Computed values

| formula | space group | case | measured | theory | remark | result |
|---|---|---|---|---|---|---|
| AgCuCdSiSe4 | I-4 | temperature: 300 | - | Boltzmann equation in r2SCAN | - | mean κ<sub>lat</sub> at T = 300 K obtained by solving the phonon Boltzmann equation with r2SCAN force constants 1.12 W/(m·K); 300 K lattice thermal conductivity (LTC) in the lowest-κ direction from r2SCAN Boltzmann transport calculations 1.10 W/(m·K); highest-to-lowest directional ratio of lattice thermal conductivity κ<sub>l</sub> at 300 K obtained by solving the BTE with r2SCAN force constants 1.02; mean phonon Γ/ω at 300 K (r2SCAN BTE) 4.36 %; off-diagonal fraction κ<sub>OD</sub>/κ<sub>L</sub> at 300 K (BTE, r2SCAN) 10.43 % |
| monocalcium aluminate | P2<sub>1</sub>, no. 4 | - | CaAl2O4 (P21/c): volume 12.73 Å³/atom (diffraction) | r2SCAN meta-GGA | - | V/N 13 Å³ per atom |
| AlFe<sub>3</sub>Y<sub>2</sub>(01-15) surface | R-3m, no. 166 | - | - | r2SCAN meta-GGA | - | surface energy σ 1.5 J/m² |
| Cs2S | Pnma | - | - | Meep, on r2SCAN+U+rVV10 with the gap of HSE06 | - | 193 nm extinction ratio as a wire-grid polarizer 15.9 dB; transmission of the wire grid at 193 nm 31 % |
| AlCdSbTe | R3m, no. 160 | - | - | a fit to the RPA's screening (on r2SCAN's bands) | - | inverse screening length 1.12 Å⁻¹ |
| Be<sub>2</sub>Ta<sub>3</sub> | P4/mbm, no. 127 | - | density 13.27 g/cm³ (X-ray density) | r2SCAN+rVV10 | - | density ρ 13.33 g/cm^3; E<sub>hull</sub> (compound itself excluded from the hull) -3 meV/atom; E<sub>coh</sub> 6.75 eV/atom; density of states at the Fermi level 0.69 per eV per atom |
| Ag<sub>2</sub>FeGeSe<sub>4</sub> | Pmn2<sub>1</sub>, no. 31 | - | - | time-dependent r2SCAN | - | TDDFT principal electron energy-loss peak position 17.2 eV |
| CsIn<sub>5</sub>S<sub>8</sub>(001) surface | C2/m, no. 12 | - | - | r2SCAN+rVV10 | - | surface energy σ 0.5 J/m² |
| Cu<sub>2</sub>Ga<sub>2</sub>SSe<sub>3</sub> | C2, no. 5 | - | - | Boltzmann equation in r2SCAN+rVV10 | - | off-diagonal fraction κ<sub>OD</sub>/κ<sub>L</sub> at 300 K (BTE, r2SCAN) 1.25 %; highest-to-lowest directional ratio of lattice thermal conductivity κ<sub>l</sub> at 300 K obtained by solving the BTE with r2SCAN force constants 1.14; 300 K lattice thermal conductivity (LTC) in the lowest-κ direction from r2SCAN Boltzmann transport calculations 7.13 W/(m·K); mean phonon Γ/ω at 300 K (r2SCAN BTE) 1.92 %; mean κ<sub>lat</sub> at T = 300 K obtained by solving the phonon Boltzmann equation with r2SCAN force constants 7.69 W/(m·K) |
| alpha-ferric oxide | - | temperature: 300 | - | r2SCAN+U | - | 4-phonon to total scattering rate ratio τ<sub>4ph</sub>⁻¹/τ<sub>tot</sub>⁻¹ for heat-carrying modes (phonon BTE, r2SCAN+U, 300 K) 5.2 %; phonon mean free path at 50% cumulative lattice thermal conductivity at 300 K (BTE, r2SCAN+U) 59.6 nm |
| InS<sub>3</sub>Sn | P-31m, no. 162 | bands: hse06, direction: fastest, kelvin: 300, field: 100, length: 50, deformation: 1.85 | - | ensemble Monte Carlo (on r2SCAN's valleys corrected by HSE06, with an input set by hand) | with an input chosen by hand, with the atoms held under strain | electron v<sub>d</sub>,max 1.531 10⁷ cm/s; field strength at which the electron drift velocity rises to 90% of its maximum 40 kV/cm; field E<sub>p</sub> at the maximum of the electron velocity-field characteristic 55 kV/cm; electron drift velocity reduction from E<sub>peak</sub> to 2E_peak 30 %; drift velocity of electrons in an electric field of 100 kV/cm 1.16 10⁷ cm/s; average electron energy at 100 kV/cm 0.523 eV |
| chalcopyrite-type zinc tin phosphide | - | element: Sn | - | r2SCAN+rVV10 | - | span of ¹¹⁹Sn chemical isomer shifts among the tin sites 0.00 mm/s; ¹¹⁹Sn QS 0.02 mm/s |
| Ba2Ag3In | Cm | - | - | r2SCAN meta-GGA | - | ratio of the two largest principal plasma energies (smaller/larger) 0.81; α<sub>sol</sub> (flat surface) 40 %; luminous transmittance in daylight (10 nm film) 35 %; negative of the ratio of the real to the imaginary part of the permittivity at 633 nm 0.46; R at 633 nm 60 %; reflectance contrast between polarisations at 633 nm 7 points |
| Ag<sub>2</sub>GeSe<sub>4</sub>Sr(001) surface | I222, no. 23 | - | - | r2SCAN+rVV10 | - | surface energy σ 0.5 J/m² |
| CuInSSe | I2<sub>1</sub>2<sub>1</sub>2<sub>1</sub>, no. 24 | - | - | Boltzmann equation in the hybrid HSE06 | - | proportion of lattice thermal conductivity due to interband phonon tunnelling at 300 K (Boltzmann transport, HSE06) 2.00 %; HSE06 Boltzmann-transport lattice thermal conductivity anisotropy (highest/lowest direction) at 300 K 1.06; lowest principal lattice thermal conductivity (LTC) at 300 K from an HSE06 phonon BTE calculation 5.46 W/(m·K); mode-averaged relative phonon linewidth ⟨Γ/ω⟩ (HSE06 + BTE, 300 K) 2.90 %; orientation-averaged phonon thermal conductivity at 300 K calculated with the HSE06 hybrid functional 5.59 W/(m·K) |
| Cd<sub>2</sub>SiTe<sub>4</sub>(101) surface | I-42m, no. 121 | - | - | r2SCAN+rVV10 | - | E<sub>vac</sub> − E<sub>VBM</sub> 5.5 eV |
| GeS<sub>3</sub>Sc<sub>4</sub> | Cmmm, no. 65 | spin-orbit: if heavy | - | phonons alone in r2SCAN, at 300 K | - | r2SCAN electron-phonon resistivity at 300 K, SOC-corrected where applicable 22.41 micro-ohm cm; electron MFP at 300 K (r²SCAN, incl. SOC correction if any) 7.2 nm |
| Cu<sub>6</sub>Ho<sub>3</sub>Sn<sub>5</sub> | Immm, no. 71 | - | - | r2SCAN meta-GGA | - | V/N 19 Å³ per atom |
| defect chalcopyrite mercury gallium telluride | - | - | - | r2SCANh | without LO-TO splitting | top zone-centre optical mode 217 cm-1 |
| BaBi<sub>2</sub>O<sub>6</sub> | P-31m, no. 162 | - | - | a model fitted to full electron-phonon transport (PBEsol, on bands fitted to HSE06's) | - | peak directionally averaged thermoelectric power factor for electrons, predicted by a model fit to full matrix elements 2.1 μW/(cm K²) |
| magnesium metasilicate | Pm-3m, no. 221 | - | - | r2SCAN meta-GGA | - | net spin moment 0.0 μ_B/atom |
| BeO<sub>2</sub>Zn | Pna2<sub>1</sub>, no. 33 | - | - | an optimally tuned hybrid (PBE-based, with a spin-orbit correction) | - | computed direct–fundamental bandgap difference (optimally tuned hybrid functional) 0.00 eV |
| CuOY<sub>3</sub> | Cmcm, no. 63 | - | - | r2SCAN meta-GGA | - | hyperbolic bandwidth 0.00 eV; chroma C* 16; CIELAB L* 77.4; colour coordinate a* -1; CIE b* 16; lowest principal plasma energy 1.71 eV |
| GePb<sub>4</sub>S<sub>4</sub>Te | R3m, no. 160 | - | - | HSE06 hybrid DFT | - | computed smallest valence-to-conduction band separation at the same k-point 0.88 eV |